First-principles data

TaPd2Al [P63/mmc, No. 194]; r²SCAN; volume per atom: 16.0 Å^3/atom
HfNi3 [Pmmn, No. 59]; SevenNet-l3i5 (machine-learned potential); ΔH_f: -0.50 eV per atom; vs observed: HfNi3 (P63/mmc): formation enthalpy -200 kJ/mol
ReSnTeS2Se [Cm, No. 8], biaxial ε_∥ = +3%, (010) plane; r²SCAN; volume per atom: 26.1 Å^3/atom
Pd4S [P-421c]; PBEsol+DMFT; largest persistent d-electron local moment in the paramagnet: 0.031 μ_B; maximum equal-time d-shell moment: 0.711 μ_B; m*/m_band: 1.084
MgFeSn2O6 [R3, No. 146]; PBEsol+DMFT; calculated band gap: 1.16 eV
Cd4ZnSe3STe [C2, No. 5], 50% unlike-species pairs, C2 ordering; GGA-PBEsol (remark: doubtful: it relaxed to a cell whose proportions differ from the given one's by over 8%); electron band mass: 0.06 m_e
Mg3Y3RhAgZn [P-6, No. 174]; r²SCAN (remark: doubtful); N(E) within ~0.2 eV of E_F: 0.742 states/eV per atom
beta-zirconium monosilicide, -3% strain applied along the [001] axis; HISS; N(E) within ~0.2 eV of E_F: 0.212 states/eV per atom; Fermi-surface average of v_F: 6.044 10⁵ m/s; ΔE vs. the undeformed cell: 10.15 meV/atom; uniaxial stress (tension positive): -6.666 GPa